Benchmark for KMgSb (P4/nmm)

### Lattice constant c
| source | value | notes |
|---|---|---|
| r2SCAN | 8.252 Å | calculated |
| LDA | 8.055 Å | calculated |
| PBEsol | 8.213 Å | calculated |
| PBE | 8.342 Å | calculated |
| measured | 8.202 Å | diffraction |

### Lattice constant a
| source | value | notes |
|---|---|---|
| PBEsol | 4.781 Å | calculated |
| r2SCAN | 4.821 Å | calculated |
| LDA | 4.72 Å | calculated |
| PBE | 4.84 Å | calculated |
| measured | 4.812 Å | - |

### Volume
| source | value | notes |
|---|---|---|
| HSEsol | 31.14 Å³/atom | calculated |
| PET-OMat-S+D3(BJ) (machine-learned potential) | 30.69 Å³/atom | calculated |
| LDA | 29.64 Å³/atom | calculated |
| r2SCAN | 31.94 Å³/atom | calculated |
| RPBE | 34.16 Å³/atom | calculated |
| HSE06 | 31.98 Å³/atom | calculated |
| AM05 | 31.86 Å³/atom | calculated |
| r2SCAN+rVV10 | 31.39 Å³/atom | calculated |
| LAK | 32.34 Å³/atom | calculated |
| r2SCAN+D4 | 31.56 Å³/atom | calculated |
| PBE | 32.57 Å³/atom | calculated |
| rSCAN | 31.98 Å³/atom | calculated |
| mBEEF | 32.03 Å³/atom | calculated |
| PBEsol | 31.3 Å³/atom | calculated |
| measured | 31.65 Å³/atom | diffraction |